compound, space group, case, expt., theory, remark, highest zone-center phonon [cm⁻¹]
HgCd3S2Se2, R3m, -, -, PET-MAD-S 1.6 (machine-learned potential), without LO-TO splitting, 252
TiCu3, Pmmn, -3% uniaxial strain along [010], -, PET-OMAD-S (machine-learned potential), without LO-TO splitting, 267
In2Si2S3O3, P1, -2% uniaxial strain along [001], -, PET-MAD-S 1.6 (machine-learned potential), without LO-TO splitting, 846
RbAuC₂, "P4/mmm, No. 123", -4.5% strain applied along the [001] axis, "unstrained RbAuC2 (P4/mmm): highest zone-centre phonon 1991 cm⁻¹ (powder, Raman)", r²SCAN, without LO-TO splitting, 2206
K₂GeCl₆, "I4/m, No. 87", [100]–[001] shear strain: +1.5%, -, PBEsol, without LO-TO splitting, 306
LuCr₂Si₂, "I4/mmm, No. 139", -, -, PET-OMat-S (machine-learned potential), without LO-TO splitting, 437
Mg2Mn2SeTe3, P-4m2, on the lattice of Mg2Zn2SeTe3, -, PET-OMat-S (machine-learned potential), without LO-TO splitting, 302
MgCd2ZnO4, R3m, -, -, PBEsol, without LO-TO splitting, 589
MgCd₃HgSe₅, "R3m, No. 160", -, -, PET-OMat-S+D3(BJ) (machine-learned potential), without LO-TO splitting, 298
NbPtCu₄, "F-43m, No. 216", -1.6% biaxial strain parallel to (110), -, MACE-MPA-0 (machine-learned potential), without LO-TO splitting, 340
TiRu₂RhAl₂, "Cmmm, No. 65", -1.2% strain applied along the [010] axis, -, HSE06, without LO-TO splitting, 364
Li₂AcBSe₃S, "Cm, No. 8", -, -, r²SCAN, without LO-TO splitting, 626
Mg₂Cd₃Te₅, "I-4m2, No. 119", +0.8% strain applied along the [100] axis, -, PBEsol, without LO-TO splitting, 273
Zn2CdHgS3Se, Pm, "+2.4% biaxial strain in the (001) plane, other dimensions held", -, PBEsol, without LO-TO splitting, 290
Nb₂BP, "P6₃/mmc, No. 194", -, -, PBEsol, without LO-TO splitting, 626
InAl₅As₃Sb₃, "P3m1, No. 156", -1% biaxial strain parallel to (11-20), -, PBEsol, without LO-TO splitting, 372